MgPd3Cu2 (space group P-3m1), +1.5% biaxial strain in the (10-10) plane / PBEsol / density of states within about 0.2 eV of the Fermi level 0.220 states/eV per atom / energy relative to the unstrained cell 4.289 meV/atom / mean in-plane stress, positive in tension 3.340 GPa
ordered KTa₀.₅Nb₀.₅O₃ (space group R3m) / GW (G0W0@r2SCAN) / theoretical smallest direct gap 3.576 eV
Cd₂Sn₂HgTe₅ (space group P1̄), P1̄ chemical order, 56% hetero-pairs / HSE06 / density of states within about 0.4 eV of the Fermi level 0.207 states/eV per atom
In₄BP₅ (space group I4̄m2) / B3LYP / theoretical band gap 1.39 eV
ordered In₀.₅Ga₀.₅P₀.₅Sb₀.₅ (space group P3m1) / SevenNet-0 (machine-learned potential) / energy of formation -0.18 eV/atom
RuCuO₃ (space group R3̄) / optPBE-vdW / energy of formation -0.95 eV/atom
AgSnBi (space group P4̄3m) / BLYP / volume 30.5 Å³/atom
Cs₂TlRhF₆ (space group Fm3̄m) / PBEsol / onset of strong absorption (10 per μm) 3.148 eV / reflectance at 589 nm 11.22 % / refractive index at 589 nm 2.007 / extinction coefficient at 589 nm 0.027 / refractive index at 193 nm 1.952 / extinction coefficient at 193 nm 1.078
Fe5Ni6Ga (space group C2/m) / HSE12s / net moment 1.70 μB/atom
hexagonal WN (space group P6̄m2) / HSE06 / density of states within about 0.2 eV of the Fermi level 0.426 states/eV per atom / mean Fermi velocity 8.402 10⁵ m/s
ordered SrS₀.₅Te₀.₅ (space group P4/nmm) / HSE06 / volume 36.7 Å³/atom
P4Te3 (space group R-3m) / MS-B86bl / volume 22.1 Å³/atom
ordered NiGe₀.₅Si₀.₅ (space group Pmc2₁), [100] axis strained by +1.6%, remaining dimensions unchanged / r2SCAN (remark: doubtful: the k-mesh, or the interpolation on it, may be too coarse) / density of states within about 0.2 eV of the Fermi level 0.275 states/eV per atom
MgAuSb (space group F4̄3m) / LDA (remark: without LO-TO splitting) / top optical phonon 203 cm-1
MgAg₂GeSe₄ (space group P1) / HSE06 / energy relative to the I-4 order 21.57 meV/atom
W₅Rh (space group P4/mmm), lattice parameters set to Cr₅Rh values / SevenNet-0 (machine-learned potential) / bulk modulus 753 GPa
Lu₆Ga₂N (space group Fm3̄m) / mTASK / density of states within about 0.2 eV of the Fermi level 0.781 states/eV per atom
Pb₃SnSe₃Te (space group Amm2) / WC / energy of formation -0.52 eV/atom
VSnO₂ (space group R3̄m) / PBEsol / volume 13.3 Å³/atom
C₁₄H₁₈Au₂Cl₄N₂ (space group C2/m), under biaxial strain of +0.75% in the (001) plane / HSE06+D3 / volume 11.6 Å³/atom; vs measured: unstrained C14H18Au2Cl4N2 (C2/m): volume 11.88 Å³/atom (298 K, diffraction)
Ta₃TiC₂Ge₂ (space group P3m1) / HSE06 / theoretical band gap 0.00 eV
stannite Cu2HgGeS4 (space group I-42m) / HSE12+SOC / theoretical band gap 1.61 eV; vs measured: Cu2HgGeS4 (high-temperature orthorhombic, Pmn21): band gap 1.6 eV
Lu₃O (space group P6₃/mcm) / LDA / density of states within about 0.2 eV of the Fermi level 0.919 states/eV per atom
ordered Sc₀.₁₂₅In₀.₇₅Ga₀.₁₂₅N (space group P3m1) / mBEEF / onset of strong absorption (10 per μm) 2.418 eV / reflectance at 589 nm 20.04 % / refractive index at 589 nm 2.563 / extinction coefficient at 589 nm 0.353 / refractive index at 193 nm 1.987 / extinction coefficient at 193 nm 1.397
ZrCrP (space group Pnma) / r2SCAN / net moment 0.00 μB/atom
Cu₂Ag₇ (space group P3̄1m), P = 3 GPa / r2SCAN+D4 / density of states within about 0.2 eV of the Fermi level 0.225 states/eV per atom
Sn5Ge3O8 (space group P4mm), -2.4% biaxial strain in the (001) plane / rev-vdW-DF2 / volume 16.0 Å³/atom
Na₂YAsO₄ (space group P2/m) / HSE06 / theoretical smallest direct gap 2.951 eV / hole mass (harmonic mean over directions) 0.967 m_e
CsNa₂As (space group Fm3̄m) / r2SCAN / lowest optical phonon at the zone centre (negative if imaginary) 68.42 cm⁻¹
Ti₅Te₄ (space group I4/m), under biaxial strain of +1.6% in the (100) plane / r2SCAN / density of states within about 0.2 eV of the Fermi level 0.753 states/eV per atom / energy relative to the unstrained cell 2.266 meV/atom / mean in-plane stress, positive in tension 1.159 GPa
U₃Si (space group I4/mcm), under biaxial strain of +3.6% in the (100) plane / GAM / theoretical band gap 0.00 eV; vs measured: unstrained U3Si (I4/mcm): band gap 0 eV (metallic, no gap)
beta-SnS (space group Cmcm), +1.6% uniaxial strain along [010] / LDA (remark: doubtful: the gap is so narrow that the bands may be crossed or inverted) / theoretical smallest direct gap 0.673 eV; vs measured: unstrained SnS (alpha-SnS, orthorhombic Pnma): smallest direct gap 1.3 eV (single crystal, 300 K, spectroscopic ellipsometry)